{"compound": "Cd2HgS2Se", "space_group": "P3m1", "system": "Bi substituting for Cd (next to 3 S and 1 Se), 1 in 8", "method": "r2SCAN", "calculated widest gap near the Fermi level [eV]": 0.635, "calculated gap between filled and empty levels [eV]": 0.000}
{"compound": "wurtzite silicon carbide", "system": "under +1.5% of biaxial strain in the (0001) plane", "method": "LDA", "calculated widest gap near the Fermi level [eV]": 2.351, "calculated gap between filled and empty levels [eV]": 2.351, "expt.": "unstrained SiC (2H, P63mc): band gap 3.2 eV"}
{"compound": "MgSiO3", "space_group": "P-1", "system": "Cu substituting for Mg, 1 in 6", "method": "PBE0", "remark": "doubtful", "calculated widest gap near the Fermi level [eV]": 5.112, "expt.": "undoped MgSiO3 (enstatite, Pbca): band gap 8.8 eV (300 K, normal-incidence specular reflectance)"}
{"compound": "ordered Sn0.2Si0.8C", "space_group": "I-4m2", "system": "neutral Si antisite on the C site (Si_C) (site 1 of 3), 50-atom cell", "method": "HSE06@PBE", "calculated widest gap near the Fermi level [eV]": 1.773, "calculated gap between filled and empty levels [eV]": 1.773}
{"compound": "ScGaO3", "space_group": "R3c", "system": "Hg substituting for Ga, 1 in 8", "method": "PBE", "calculated widest gap near the Fermi level [eV]": 2.529, "calculated gap between filled and empty levels [eV]": 0.000}
{"compound": "beta-cristobalite SiO2", "space_group": "I-42d", "method": "WC", "calculated widest gap near the Fermi level [eV]": 6.033, "calculated gap between filled and empty levels [eV]": 6.033, "expt.": "SiO2 (quartz, P3121): band gap 9.0 eV (approximate)"}
{"compound": "nickel oxide", "space_group": "R-3m", "system": "neutral Ni-site vacancy (V_Ni), 28-atom cell", "method": "PBE", "remark": "doubtful", "calculated widest gap near the Fermi level [eV]": 0.339, "calculated gap between filled and empty levels [eV]": 0.000, "expt.": "undoped NiO (R-3m): band gap 3.5 eV (4 K, optical reflectivity)"}
{"compound": "GeSi5", "space_group": "P3m1", "system": "neutral Si-site vacancy (V_Si) (site 3 of 5), 24-atom cell", "method": "B3LYP", "calculated widest gap near the Fermi level [eV]": 1.863, "calculated gap between filled and empty levels [eV]": 1.863}
{"compound": "Ga3P2As", "space_group": "Cm", "system": "neutral Ga-site vacancy (V_Ga) (site 4 of 6), 36-atom cell", "method": "HSE06", "calculated widest gap near the Fermi level [eV]": 1.164, "net spin moment of the cell [μB]": 1.003, "largest spin moment on one atom [μB]": 0.231}
{"compound": "GeSiO4", "space_group": "Cmmm", "system": "Sn substituting for Ge, 1 in 4", "method": "HSE06@PBE", "calculated widest gap near the Fermi level [eV]": 4.327, "calculated gap between filled and empty levels [eV]": 4.327}
{"compound": "Zn3S2Se", "space_group": "P3m1", "system": "Cl substituting for S (Cl_S) (site 2 of 2), 1 in 8", "method": "PBEsol", "calculated widest gap near the Fermi level [eV]": 1.304, "calculated gap between filled and empty levels [eV]": 0.000}
{"compound": "open-framework silicon (Si24)", "method": "PBE", "calculated widest gap near the Fermi level [eV]": 0.515, "calculated gap between filled and empty levels [eV]": 0.515, "expt.": "band gap 1.35 eV (Si24, quasi-direct)"}
{"compound": "LaBN2", "space_group": "P-1", "method": "HSE06@PBE", "calculated widest gap near the Fermi level [eV]": 3.455, "calculated gap between filled and empty levels [eV]": 3.455}
{"compound": "ordered Ga0.75Al0.25N", "space_group": "Pm", "system": "neutral N-site vacancy (V_N) (site 3 of 4), 32-atom cell", "method": "LDA", "calculated widest gap near the Fermi level [eV]": 2.248, "calculated gap between filled and empty levels [eV]": 0.000, "expt.": "Ga0.75Al0.25N (alloy, P63mc): band gap 3.95 eV (film, 106 nm, 300 K, spectroscopic ellipsometry)"}
{"compound": "Zn6S5Se", "space_group": "P3m1", "system": "neutral Zn-site vacancy (V_Zn) (site 1 of 6), 36-atom cell", "method": "PBE", "calculated widest gap near the Fermi level [eV]": 1.845, "calculated gap between filled and empty levels [eV]": 0.000}
{"compound": "In3GaP2As2", "space_group": "Pm", "system": "neutral As-site vacancy (V_As) (next to 1 Ga and 3 In), 32-atom cell", "method": "HSE06", "calculated widest gap near the Fermi level [eV]": 1.172, "calculated gap between filled and empty levels [eV]": 0.000}